| Formula | Symmetry | System | experiment | Theory | Remark | Volume [Å³/atom] |
|---|---|---|---|---|---|---|
| MgZnSn2O6 | #146 | - | - | DFT (PBEsol) | - | 11.4 |
| Hf2MoVO8 | Cmm2 | - | - | MACE-MPA-0 (machine-learned potential) | - | 12.1 |
| Li7SbO6 | R3 | - | volume 9.05 Å³/atom (diffraction) | DFT (PBE) | - | 9.5 |
| Sr2LaNbO6 | #123 | - | - | DFT (PBEsol) | - | 15.8 |
| Lu8Te | #189 | -3% uniaxial strain parallel to [11-20] | unstrained Lu8Te (P-62m): volume 28.74 Å³/atom (diffraction) | DFT (r2SCAN) | - | 28.0 |
| CaMgSn2 | #123 | - | - | PET-OMat-S (machine-learned potential) | - | 25.9 |
| TlCu4S3 | #123 | - | - | PET-OMat-S (machine-learned potential) | - | 17.7 |
| CoRuSi2 | #99 | at p = 12 GPa | - | DFT (PBEsol) | - | 11.5 |
| CdSe | Fm-3m | - | CdSe (P63mc): volume 28.05 Å³/atom (diffraction) | RPBE | - | 24.3 |
| hexagonal GaP | - | - | GaP (F-43m): volume 20.24 Å³/atom (diffraction) | PBE+D3 | - | 20.8 |
| IrNb | #123 | - | volume 15.67 Å³/atom (diffraction) | PW91 | - | 16.0 |
| zinc-blende BP | #216 | - | volume 11.68 Å³/atom (diffraction) | DFT (PBEsol) | - | 11.5 |
| Zn7S4Se3 | R3m | +1.6% biaxial strain in the (0001) plane | - | Stillinger-Weber (force field) | - | 21.5 |
| Fe3Co2Pd2 | #160 | - | - | EAM (force field) | - | 12.5 |
| hexagonal HfB2 | - | - | volume 9.90 Å³/atom (diffraction) | DFT (PBE) | - | 10.0 |
| Ti4Ir7Ge6 | Im-3m | - | - | PET-OMat-S (machine-learned potential) | - | 15.5 |
| InGaN2 | #8 | +0.5% uniaxial strain parallel to [001] | - | SevenNet-l3i5 (machine-learned potential) | - | 13.9 |
| In2Ga2SSe3 | #156 | -1% uniaxial strain parallel to [11-20] | - | PBE+D3(BJ) | - | 26.0 |
| Fe3Co2Ni | P4/mmm | -1% biaxial strain in the (100) plane | - | EAM (force field) | - | 11.4 |
| CuCrNI | #160 | at p = 2 GPa | - | rev-vdW-DF2 | not the ground state | 16.9 |
| NbN | Fm-3m | - | volume 10.47 Å³/atom (diffraction) | DFT (PBE) | - | 10.8 |
| CoAg | P-6m2 | -3.6% uniaxial strain along [11-20] | - | SevenNet-0 (machine-learned potential) | - | 14.4 |
| mohite (Cu2SnS3) | - | biaxial ε∥ = +1%, (001) plane | unstrained Cu2SnS3 (Cc): volume 20.06 Å³/atom (293 K, diffraction) | DFT (PBEsol) | - | 19.9 |
| BePb4SSe4 | #107 | - | - | PET-MAD-S 1.6 (machine-learned potential) | - | 27.8 |
| CsSnClI2 | #47 | biaxial ε∥ = -0.5%, (001) plane | - | DFT (PBEsol) | - | 40.4 |
| In4PN3 | #215 | - | - | DFT (r2SCAN) | - | 17.9 |
| CaMnSSe | #160 | - | - | AM05 | not the ground state | 20.7 |
| TaVN2 | P-6m2 | -2% biaxial strain in the (0001) plane | - | DFT (PBEsol) | - | 9.3 |
| TiRu3O8 | P2/m | -2% biaxial strain in the (001) plane | - | GFN1-xTB (tight binding) | - | 10.0 |
| simple cubic Bi | - | at p = 3 GPa | Bi (R-3m) at ambient pressure: volume 35.39 Å³/atom (diffraction) | PBE+SOC | - | 33.8 |
| Cd8S7Se | P3m1 | +4.5% uniaxial strain along [1-100] | - | DFT (LDA) | - | 24.6 |
| CrNbO4 | #109 | - | - | PBE+U | - | 11.4 |